DFT results

Task: estimate the r²SCAN result for sodium tungstate (Na2WO4) (space group No. 227).
Answer: modulus of rigidity 34 GPa and Young's modulus (Y) 86 GPa

Task: estimate the AFQMC on cohesion (against r2SCAN) result for Ba2SrTeO6 (space group R-3).
Answer: cohesive energy correction ΔE_coh from AFQMC -0.05 eV atom⁻¹

Task: estimate the HSE result for Mg2TeO5 (space group Cmcm).
Answer: calculated minimum vertical gap between the valence and conduction bands 4.17 eV

Q: What does HSE give for In2FeLi3O6 (space group No. 70)?
A: The calculated band gap is 3.8 eV.

Q: What does r²SCAN give for the (112) surface of LaPt3Si (space group P4mm)?
A: The surface energy γ is 1.4 J/m2.

Q: What does the RPA on the volume (on r2SCAN's orbitals) give for Sn3Rh2Li3 (space group No. 160)?
A: The V0 (RPA) is 16.06 Å^3/atom.

Q: What does optB86b-vdW give for NbTe3 (space group No. 63)?
A: The cell volume per atom is 26 Å^3/atom.

Task: estimate the r²SCAN result for tricobalt carbide (Co3C) (space group No. 62).
Answer: ΔEf 0.2 eV atom⁻¹
Experimentally, it has a formation enthalpy of 4 kcal/mol (298 K).

Q: What does PBEsol+DMFT at 600 K with a fixed double counting, paramagnetic give for RhMnPrSi2 (space group No. 119) (remark: 4f levels left out; 4f moments left out)?
A: The DMFT spectral gap in the paramagnetic state is 0.0 eV, the maximum DMFT instantaneous local moment √⟨m_z²⟩ is 3.19 Bohr magnetons and the largest persistent on-site moment along one axis in the paramagnetic DMFT solution is 2.88 Bohr magnetons.

Q: What does r²SCAN give for molybdenum sesquisulfide (Mo2S3) (space group No. 11) (remark: the magnetic order is undecided)?
A: The maximum local moment m_max is 0.10 Bohr magnetons, the volume magnetization μ0M is 0.02 T, the magnitude of the spin polarisation P at the Fermi energy is 33 % and the magnetic energy difference ΔE = E_other − EFM (lowest-energy other order) is 4 meV per magnetic atom.

Task: estimate the the RPA on a second structure type (on r2SCAN's orbitals) result for 2H-gallium arsenide.
Answer: relative energy of the rocksalt phase in the random-phase approximation 395 meV per atom

Task: estimate the r2SCAN+U result for CrGeO4 (space group I41md).
Answer: cell volume per atom 9 Å^3/atom

Task: estimate the r2SCAN+U result for α-Fe2O3 (space group R-3c).
Answer: modulus of rigidity 92.8 GPa and Young's modulus (Y) 243 GPa
In the lab, it shows a shear modulus of 94 GPa (hematite) and a Young's modulus of 228 GPa (298 K).

Task: estimate the PBEsol+DMFT at 600 K, paramagnetic result for Sr2CuO3 (space group Immm).
Answer: maximum DMFT instantaneous local moment √⟨m_z²⟩ 0.92 Bohr magnetons and largest persistent on-site moment along one axis in the paramagnetic DMFT solution 0.79 Bohr magnetons

Task: estimate the AFQMC on cohesion (against r2SCAN) result for Ca2Si2AsP3 (space group C2).
Answer: cohesive energy correction ΔE_coh from AFQMC -0.01 eV atom⁻¹

Task: estimate the r2SCAN+rVV10 result for SnBeCu2S4 (space group No. 121).
Answer: cell volume per atom 18 Å^3/atom

Q: What does HSE give for NaBC (space group No. 194)?
A: The calculated minimum vertical gap between the valence and conduction bands is 1.97 eV.

Task: estimate the r²SCAN result for a Fe2Ho3Ge4(20-1) slab (space group No. 12).
Answer: surface energy γ 1.2 J/m2

Q: What does vdW-DF3-opt2 give for SiSeS (space group No. 14)?
A: The net magnetic moment μ is 0.0 Bohr magnetons per atom.

Task: estimate the r²SCAN result for Mg2Si5N8 (space group No. 9).
Answer: incompressibility 165 GPa

Task: estimate the the RPA on the volume (on r2SCAN's orbitals) result for Hg2Ag7Mg3 (space group No. 12).
Answer: V0 (RPA) 17.94 Å^3/atom

Task: estimate the r²SCAN result for CoGeO3 (space group C2/c).
Answer: maximum local moment m_max 2.57 Bohr magnetons, volume magnetization μ0M 0.00 T and magnetic energy difference ΔE = E_other − EFM (lowest-energy other order) -6 meV per magnetic atom
Measurements on it find an ordered moment of 2.86 μB (single crystal, for Co, 3 K, single-crystal neutron diffraction).

Q: What does PBEsol+DMFT at 300 K with a fixed double counting give for MnHfP (space group No. 62) (double counting: fixed, bands: pbesol, kelvin: 300)?
A: The smaller of the magnetic-ion shares of the valence and conduction band edge states in DMFT, taken as 0 when no gap exists or a wide band sets it is 0.00 %.

Task: estimate the the RPA on the volume (on r2SCAN's orbitals) result for triarsenic acid (H5As3O10) (space group No. 2).
Answer: V0 (RPA) 10.28 Å^3/atom
In the lab, it shows a volume of 10.29 Å³/atom (diffraction).